Calculated properties

CuAl2-type iron digermanide; r2SCAN+D4; spin moment of Fe: 2.04 μB; vs experiment: ordered moment = 1.2 μB (tetragonal Al2Cu type, for Fe)